{"formula": "Co2 P2 Sr1", "sg": "I4/mmm", "xc": "r²SCAN", "net magnetic moment [μB/atom]": 0.2}
{"formula": "Fe2 Mn1 Ni7 Pt2", "sg": "Pmm2", "xc": "r²SCAN", "net magnetic moment [μB/atom]": 1.4}
{"formula": "Cd1 Hg1 Se1 Te1", "sg": "Pmm2", "xc": "Stillinger-Weber (force field)", "energy relative to the I-4m2 structure [meV/atom]": -6.56}
{"formula": "GeMg2Se3", "sg": "P-3m1", "xc": "RPBE", "formation energy [eV/atom]": -0.9}
{"formula": "Sb2 Se2 Te1", "case": "atomically thin sheet, +1.5% uniaxial strain in its plane, at right angles to a shortest lattice vector", "xc": "r²SCAN", "mean distance to the nearest neighbour [Å]": 2.877, "height between the outermost atoms [Å]": 7.099, "shortest distance from Sb to its first shell of neighbours [Å]": 2.807, "longest distance from Sb to its first shell of neighbours [Å]": 3.164, "transverse strain in the plane [%]": -0.466}
{"formula": "Mg1 Se2 Zn1", "sg": "Cm", "xc": "r2SCAN+D3(BJ)", "calculated band gap [eV]": 2.5}
{"formula": "B6N5P", "sg": "Cm", "xc": "HSE", "calculated band gap [eV]": 2.3}
{"formula": "Ge3 Si4 Sn3", "sg": "Imm2", "xc": "SevenNet-0 (machine-learned potential)", "volume [Å³/atom]": 25}
{"formula": "BeCdSeTe", "sg": "R3m", "xc": "GGA-PBEsol", "density [g/cm³]": 6.695, "mean distance to the nearest neighbour [Å]": 2.627, "lattice constant a [Å]": 3.772, "lattice constant c [Å]": 19.80, "mean distance from the Be site to its 6 nearest neighbours [Å]": 2.587}
{"formula": "Ba1 O3 Ti1", "sg": "Pm-3m", "case": "on the lattice of BaZrO3", "xc": "GGA-PBEsol", "mean electron effective mass [m_e]": 0.65, "observed": "unstrained Ba1 O3 Ti1 (P4mm): electron mass 6.5 m_e"}
{"formula": "Co1 Cu2 Ni2", "sg": "R3m", "case": "-1% biaxial strain in the (0001) plane", "xc": "GGA-PBEsol", "lattice constant a [Å]": 2.442, "lattice constant c [Å]": 30.69, "density [g/cm³]": 9.534, "mean distance to the nearest neighbour [Å]": 2.433, "shortest distance from Cu to its first shell of neighbours [Å]": 2.442, "longest distance from Cu to its first shell of neighbours [Å]": 2.521}
{"formula": "Al1 Ga1 O3", "sg": "R-3", "xc": "GGA-PBEsol", "calculated smallest direct gap [eV]": 4.189, "observed": "Al1 Ga1 O3 (alloy, R-3c): band gap 6.45 eV (film, XPS energy-loss onset)"}
{"formula": "cubic SrF2", "sg": "Fm-3m", "xc": "GW (G0W0@PBEsol)", "calculated band gap [eV]": 10.2}
{"formula": "Cd4 Mg2 S3 Se3", "sg": "P3m1", "case": "at 4 GPa", "xc": "LDA", "calculated band gap [eV]": 0.9}
{"formula": "Cu4 K1 Se3", "sg": "P4/mmm", "xc": "revPBE", "density of states within about 0.2 eV of the Fermi level [states/eV per atom]": 0.443}
{"formula": "cubic Cs2AgSbCl6", "case": "+3.6% shear strain between [110] and [001]", "xc": "GGA-PBEsol", "mean distance to the nearest neighbour [Å]": 2.849, "shortest distance from Sb to its first shell of neighbours [Å]": 2.638, "longest distance from Sb to its first shell of neighbours [Å]": 2.639}